Calculated properties

Fe2PtNi (Cmmm) / EAM (force field) / average volume per atom 11.8 A^3/atom
WSeTe (P-6m2), +1.5% biaxial strain in the (0001) plane / DFT-LDA / average volume per atom 22.3 A^3/atom
Sb2InP3 (P-6m2) / DFT-LDA / electronic DOS in a window of about ±0.2 eV centered on the Fermi energy 0.346 states/eV per atom
ordered Zn0.5Cd0.5Te (P-4m2) / DFT (PBE) (remark: doubtful) / orientationally averaged electronic relative permittivity εr,∞ 9.613 / directionally averaged long-wavelength refractive index 3.100
Lu3CuS3Te2 (P-62m), -1.5% biaxial strain in the (10-10) plane / DFT (PBE) / c lattice constant 4.236 Å / volumetric mass density 4.822 g/cm^3 / mean nearest-neighbour (NN) spacing 2.475 Å / shortest Te–neighbor distance in the first coordination shell 2.933 Å / longest Te bond length in the first coordination shell 2.947 Å / lattice strain perpendicular to the (10-10) planes 1.786 %
MgIn2HfO6 (P-3m1) / r²SCAN+D3(BJ)-ATM / CBM effective mass 0.33 mₑ
CuAu-type copper indium diselenide, +2% biaxial strain in the (001) plane, other dimensions held / PBEsol+D3 / E_strain 8.473 meV atom⁻¹ / average in-plane stress (tensile positive) 2.669 GPa
ordered Ba0.5Ca0.5HfO3 (P4/mmm), on the lattice of BaPbHf2O6 / DFT (PBEsol) (remark: doubtful) / hole effective mass mh* harmonically averaged over directions 1.216 mₑ
VS2, sheet, +1.5% uniaxial strain in its plane, at right angles to a shortest lattice vector / r2SCAN meta-GGA / work function 5.63 eV
CrFeCl3Br3 (R3) / rev-vdW-DF2 (remark: doubtful) / hole effective mass mh* harmonically averaged over directions 3.027 mₑ
HfAuGa (P-6m2), +3% biaxial strain in the (0001) plane / vdW-DF-C09 / average volume per atom 18.3 A^3/atom
beta-zinc pyrovanadate (C2/m), at 12 GPa / DFT (PBE) / theoretical direct gap Eg,dir 2.079 eV
magnesium iodide (R-3m), -2.4% biaxial strain in the (0001) plane / PBE+D4 / theoretical Eg 3.14 eV
B2NAs (Cmm2), on the lattice of B2NP / rSCAN / electronic DOS in a window of about ±0.2 eV centered on the Fermi energy 0.027 states/eV per atom
hafnium oxide (P3_121) / DFT (PBE) / formation energy from the elements -3.26 eV/atom [experimental value: HfO2 (P21/c): formation enthalpy = -3.955 eV/atom (298 K, Barin thermochemical tables)]
MoTaW2 (P4/mmm) / EAM (force field) / compression modulus 265 GPa